Hf$_{2}$Si [I4/mcm, No. 140] (under uniaxial strain of -2% in the [110] direction) was studied in PET-MAD-S 1.6 (machine-learned potential), where its lowest optical-branch frequency at the BZ center (negative for an imaginary mode) equals 100.6 cm^-1.

TlBaO$_{6}$I [P312, No. 149] was studied in r2SCAN+rVV10, where its V/N equals 16.5 Å3/atom.

Within HISS, La$_{4}$O [Pm$\bar{3}$m, No. 221] (under biaxial strain of -1.6% in the (110) plane) is found to have a V/N of 28.4 Å3/atom.

InLi$_{2}$Cl$_{3}$ [Immm, No. 71] was studied in DFT (PBEsol), where its V/N equals 21.5 Å3/atom.

Experiment gives LiLa2RuO6 (P21/c) a = 5.556, b = 5.598 Å (powder, 300 K, neutron diffraction, on the paper's own axes). Within HSE06 hybrid DFT, LiLa2RuO6 [P21/c] (remark: not the ground state) is found to have a lattice parameter a of 5.525 angstrom, a b-axis length of 5.688 angstrom, a lattice parameter c of 9.560 angstrom, a density ρ of 6.518 g/cm³, a mean nearest-neighbor separation of 2.046 angstrom and an angle β between the conventional lattice vectors a and c of 125.2 degrees.

Within PET-OMat-S (machine-learned potential), Sn$_{4}$AuNi [P4/mmm, No. 123] is found to have a highest Gamma-point phonon wavenumber of the calculated cell of 146.6 cm^-1.

Within r2SCAN meta-GGA, ordered Cd$_{0.25}$Hg$_{0.75}$Te [I$\bar{4}$2m, No. 121] (at a pressure of 1 GPa) is found to have a lattice parameter a of 6.517 angstrom, a lattice parameter c of 13.04 angstrom, a density ρ of 7.343 g/cm³, a mean nearest-neighbor separation of 2.820 angstrom, a min. Te–1NN distance of 2.817 angstrom and a d$_{max}$ from Te to its first coordination shell of 2.824 angstrom.

TlAgTe [Pnma, No. 62] was studied in DFT (PBEsol) (remark: without LO-TO splitting), where its maximum zone-center phonon frequency (no LO-TO splitting) equals 142 cm^-1.